C<sub>14</sub>H<sub>12</sub>N<sub>2</sub>Se<sub>4</sub> in P-1, at 2 GPa by TASK => m<sub>e</sub>* 1.06 m_e
Sb<sub>2</sub>STe<sub>2</sub> in P2/m, +2% uniaxial strain along [010] by r2SCAN+rVV10 (remark: doubtful: the gap is so narrow that the bands may be crossed or inverted) => calculated direct band gap 0.276 eV
IrPtNi<sub>2</sub>Al<sub>4</sub> in I4mm by MACE-MPA-0 (machine-learned potential) => ΔH<sub>f</sub> -0.80 eV atom⁻¹
manganese tetraboride (MnB<sub>4</sub>) in Pnnm, +1.5% uniaxial strain along [001], other dimensions held by GGA-PBEsol => mean nearest-neighbour distance 1.771 Å, minimum distance from Mn to its nearest neighbors 2.005 Å, maximum first-shell Mn–neighbour separation r<sub>max</sub> 2.237 Å
TiW<sub>2</sub>Al<sub>5</sub> in P4/mmm by HSE12s => near-Fermi-level density of states (DOS, window half-width ≈ 0.2 eV) 0.339 states/eV per atom
MgVO3 in Cmcm, -2% biaxial strain in the (010) plane by GGA-PBEsol => magnetization M 0.20 Bohr magnetons per atom
Hf<sub>3</sub>TiS<sub>2</sub>Se<sub>6</sub> in P3m1 by r2SCAN+D3(BJ) => ΔH<sub>f</sub> -1.56 eV atom⁻¹
Mg<sub>5</sub>CoNi<sub>2</sub>O<sub>8</sub> in P4/mmm by r2SCAN+rVV10 (remark: not the ground state) => largest local spin magnetic moment μ<sub>spin</sub> 2.632 Bohr magnetons
Y<sub>3</sub>RuPb<sub>3</sub>Ge<sub>2</sub> in P-62m by r²SCAN => ΔH<sub>f</sub> -0.51 eV atom⁻¹
Mg4SSeTe2 in C2, No. 5 by GGA-PBEsol => volume 28.5 A^3/atom
WMoTe<sub>4</sub> in Amm2 by r²SCAN (remark: doubtful) => orientationally averaged effective hole mass (harmonic average) 1.452 m_e
sodium titanium disulfide (NaTiS<sub>2</sub>) in P-3m1 by HSE => near-Fermi-level density of states (DOS, window half-width ≈ 0.2 eV) 0.492 states/eV per atom, mean Fermi speed 3.955 10⁵ m/s
wurtzite ZnTe in P63mc by WC => m<sub>e</sub>* 0.08 m_e [measured: ZnTe (F-43m): electron mass 0.13 m_e]
Mn<sub>2</sub>Pt<sub>3</sub>Au<sub>3</sub> in Pmmm by HISS => magnetization M 1.21 Bohr magnetons per atom
Ca<sub>2</sub>AlGaN<sub>2</sub> in Ima2 by r²SCAN (remark: doubtful) => near-Fermi-level density of states (DOS, window half-width ≈ 0.4 eV) 0.159 states/eV per atom
Ga<sub>3</sub>B<sub>3</sub>As<sub>4</sub>Bi<sub>2</sub> in P3m1, +4.5% uniaxial strain along [11-20], other dimensions held by PET-OMAD-S (machine-learned potential) => strain energy E<sub>s</sub> 16.15 meV/atom, stress along the uniaxial loading direction (positive for tension) 5.441 GPa
Sr<sub>2</sub>LuSbO<sub>6</sub> in C2/m by HSEsol => calculated direct band gap 5.442 eV
MgCoO<sub>2</sub> in P4/mmm by GGA-PBEsol (remark: not the ground state) => magnetization M 0.58 Bohr magnetons per atom
HfTiS3Se in Cm, on the lattice of HfZrS3Se by r2SCAN+D3(BJ) => calculated VBM–CBM gap 0.58 eV
C<sub>5</sub>H<sub>9</sub>NO<sub>6</sub>S in P-1, +3% uniaxial strain along [001], other dimensions held by HSE06+D3 => calculated VBM–CBM gap 4.65 eV
HfTiAg in I4mm by r²SCAN => θ<sub>D</sub>^el 294.9 K
ZrPo in P6<sub>3</sub>/mmc, +1% uniaxial strain along [1-100] by HSE => calculated VBM–CBM gap 0.00 eV
NaZrPO<sub>5</sub> in C2/c, +2.4% biaxial strain in the (001) plane by HSE06+BSE => binding energy of the lowest zero-momentum exciton 1.442 eV, E<sub>X</sub> (lowest bright state) 4.865 eV, strong optical absorption onset E<sub>onset</sub> at 10 μm⁻¹ 4.733 eV, optical reflectivity at a wavelength of 589 nm 9.661 %, n at 589 nm 1.902
CdAl<sub>4</sub>Se<sub>7</sub> in C2/c by PBEsol+D3(BJ) => calculated direct band gap 0.756 eV